Simulation summary

crystal, symmetry, system, theory, remark, result, measured
orthorhombic elemental nitrogen, "C2221, no. 20", at 1 GPa, rev-vdW-DF2, -, median optical transition energy 10.63 eV, -
orthorhombic sodium indium telluride (NaInTe), "Cmcm, no. 63", -, PET-OMat-S (machine-learned potential), -, bulk elastic modulus 22 GPa, -
trigonal lithium thallium titanium fluoride (LiTlTiF6), "P312, no. 149", -1.5% biaxial strain in the (0001) plane, EV93, -, computed E_g (direct) 3.828 eV, -
tetragonal Sr5Bi2OSe, "P4/mmm, no. 123", -, GGA-PBEsol, -, elastic stiffness constant C33 81.64 GPa; elastic stiffness constant C44 21.54 GPa; Poisson's ratio (Voigt–Reuss–Hill average) 0.234; polycrystalline P-wave velocity 3.707 km s⁻¹; aggregate shear-wave velocity V_S 2.184 km s⁻¹; Debye temperature Θ_D from the average sound velocity 228.7 K, -
CoPd4Sn5, P4/mmm, -, GGA-PBEsol, -, E_form -0.3 eV per atom, -
hexagonal chromium disilicide, -, -, HSE, -, volume per atom 11 Å³ per atom, volume 12.02 Å³/atom (diffraction)
triclinic Cu4Hg2SiGeS4Se4, "P1, no. 1", -, HSE, -, computed bandgap energy 1.1 eV, -
orthorhombic Ru-Ni compound Ru5Ni, "Cmmm, no. 65", -, SevenNet-0 (machine-learned potential), without LO-TO splitting, maximum zone-center phonon frequency (no LO-TO splitting) 221 cm-1, -
MgZr3C, Pm-3m, -, GGA-PBEsol, -, lowest zone-center optical phonon frequency (negative if imaginary) 173.6 cm-1, -
orthorhombic BaTaNO2, "Imma, no. 74", -, SevenNet-0 (machine-learned potential), -, volume per atom 14 Å³ per atom, -
orthorhombic calcium magnesium manganese selenide (CaMg2MnSe4), "Fmmm, no. 69", -, DFT-LDA, -, net magnetization 0.0 μ_B/atom, -
tetragonal lead(II) molybdate, "I41/amd, no. 141", -, GGA-PBEsol, -, bulk elastic modulus 69 GPa, "PbMoO4 (scheelite, I41/a): bulk modulus 67 GPa (high-pressure powder x-ray diffraction)"